Simulation summary

formula  symmetry  case  functional  remark  cell volume per atom [Å³ per atom]  expt.
orthorhombic ZrTiN2Cl2  Pmm2, #25  -  LDA  -  17  -
monoclinic HfTi3Si3Ge  Pm, #6  -  GGA-PBEsol  -  15  -
cubic MnCo  Pm-3m, #221  +1.5% biaxial strain in the (111) plane  LDA  -  11  -
cubic HoAs  Fm-3m, #225  -3% biaxial strain in the (110) plane  GGA-PBEsol  not the ground state  23  unstrained HoAs (Fm-3m): volume = 24.02 Å³/atom (diffraction)
cubic Hf2Co21C6  Fm-3m, #225  -  GGA-PBE  -  10  -
trigonal Hg2Zn2S3Se  P3m1, #156  -  PET-OMat-S (machine-learned potential)  -  24  -
Fe7Ni  Im-3m  -3% uniaxial strain along [110]  MACE-MPA-0 (machine-learned potential)  -  12  -
La2RhIn8  P4/mmm  -  r²SCAN  -  25  volume = 24.77 Å³/atom (293 K, diffraction)
stannite-type Cu2ZnSiTe4  -  -  PET-OMAD-S (machine-learned potential)  -  26  -
monoclinic Pb3Ti2SnO9  Cm, #8  -  GGA-PBE  -  15  -
orthorhombic CaPbZr2O6  Amm2, #38  at 8 GPa  GGA-PBEsol  -  13  -
tetragonal YScAlN3  I4mm, #107  at 12 GPa  GGA-PBE  -  11  -
cubic ScHgGe  F-43m, #216  -  PET-MAD-S 1.6 (machine-learned potential)  -  22  -
monoclinic TiSi2O6  C2, #5  -0.8% biaxial strain in the (001) plane  GGA-PBEsol  -  15  -
PdAu7  Cmmm  -2% uniaxial strain along [100]  WC  -  17  -
Hf2InC MAX phase  P63/mmc, #194  -1.2% uniaxial strain along [1-100]  GGA-PBE  -  18  -
orthorhombic Sr2GaAl2Ge  Pmm2, #25  -0.75% biaxial strain in the (100) plane  GGA-PBEsol  -  25  -
monoclinic SrHf5  P2/m, #10  +2.25% uniaxial strain along [010]  r²SCAN  -  25  -
Ti2S3Se  P3m1  -  GFN1-xTB (tight binding)  doubtful: it relaxed to a cell whose proportions differ from the given one's by over 8%  18  -
monoclinic AuAg3Sn4  P2/m, #10  -  RPBE  -  25  -
rhombohedral BaSrTi2O6  R3m, #160  -1% biaxial strain in the (0001) plane  rigid-ion Morse (force field)  doubtful  12  -
trigonal Au2BiScO4  P-3m1, #164  -  GGA-PBEsol  -  16  -
tetragonal LiAu3  I4/mmm, #139  -  GGA-PBE  -  17  LiAu3 (Pm-3m): volume = 15.68 Å³/atom (diffraction)
trigonal InGa2YN4  P3m1, #156  -  GGA-PBEsol  -  14  -